As measured, SiC (P3m1) has a volume of 10.35 Å³/atom (diffraction).
Q: What does DFT-r2SCAN give for 14H-SiC?
A: The average volume per atom is 10.3 Å3/atom.